trigonal SrCeO3 (P3m1, #156)
functional: SevenNet-0 (machine-learned potential)
volume: 16 Å³/atom

monoclinic NbW3Se6Te2 (Pm, #6), ε_[010] = +1.6%, uniaxial
functional: PBE+D3(BJ)
volume: 21 Å³/atom

monoclinic In3GaAl2Sb6 (Cm, #8)
functional: PBEsol
shortest distance from Ga to its first shell of neighbours: 2.648 Å
longest distance from Ga to its first shell of neighbours: 2.705 Å

trigonal Cu3Fe3SSe5 (P3m1, #156), +1% (0001) biaxial strain
functional: rev-vdW-DF2
strain normal to the (0001) plane: -0.975 %

Tl3AsS3 (R3m)
functional: PBEsol
mean electron mass: 0.31 m_e

trigonal Zn6S3SeTe2 (P3m1, #156)
functional: PBE
calculated band gap: 0.2 eV

Sn2Ge2Se5S3, 2D sheet, isotropic in-plane strain of +2.4%
functional: LDA
remark: doubtful
ionization energy: 6.4 eV

Ru2Ag2AlAs (P4mm)
functional: PBEsol
calculated band gap: 0.0 eV

hexagonal KW3O9 (P6mm, #183)
functional: PBE
energy of formation: -2.2 eV/atom

MnFeSi4 (I422), on the lattice of MnFeGe4
functional: PBEsol
mean distance to the nearest neighbour: 2.499 Å
mean distance from the Si site to its 15 nearest neighbours: 2.876 Å

tetragonal ZrVTe8 (P422, #89)
functional: PBEsol
net moment: 0.1 μB/atom

Hg4SSeTe2 (P3m1), +0.8% uniaxial strain along [0001]
functional: PBE
energy relative to the unstrained cell: 0.333 meV/atom
uniaxial stress, positive in tension: 0.406 GPa

Ge2BiSb3Te8 (Cm), -2.4% uniaxial strain along [100]
functional: PBEsol
volume: 32 Å³/atom

rocksalt InN
functional: r²SCAN
volume: 13 Å³/atom
experiment: InN (P63mc): volume = 15.39 Å³/atom (diffraction)

trigonal CdHgAsBr (P3m1, #156)
functional: r²SCAN+D3(BJ)
calculated band gap: 0.0 eV

Li3OBr (Pm-3m), on the lattice of Li3OCl
functional: HSE06@PBE
calculated smallest direct gap: 6.097 eV

monoclinic ordered PdGe0.25Si0.75 (Pm, #6), -3% biaxial strain in (010), no Poisson relaxation
functional: RPBE
calculated band gap: 0.0 eV

orthorhombic Fe3B (Pnma)
functional: r²SCAN
calculated band gap: 0.0 eV

rhombohedral AgCrSeTe (R3m, #160), at p = 8 GPa
functional: r²SCAN
calculated band gap: 0.0 eV

orthorhombic Cd3HgS2Se2 (Pmm2, #25), +0.75% (100) biaxial strain
functional: PBEsol
remark: doubtful: the gap is so narrow that the bands may be inverted
hole mass (harmonic mean over directions): 0.086 m_e

CuCoNi2 (F-43m)
functional: PBEsol
lowest optical phonon at the zone centre (negative if imaginary): 206.2 cm⁻¹

tetragonal ordered PbS0.25Se0.75 (I4/mmm, #139), ε_[001] = +1.5%, uniaxial
functional: GFN1-xTB (tight binding)
volume: 26 Å³/atom

rhombohedral MgPdO2 (R-3m, #166), fixed MgNiO2 cell
functional: PBEsol
mean distance to the nearest neighbour: 2.044 Å
mean distance from the Pd site to its 6 nearest neighbours: 2.186 Å

tetragonal ZrO2 (P42/nmc, #137), ε_[110] = +2%, uniaxial
functional: rigid-ion Morse (force field)
remark: doubtful
volume: 11 Å³/atom
experiment: unstrained ZrO2 (P42/nmc): volume = 11.13 Å³/atom (diffraction)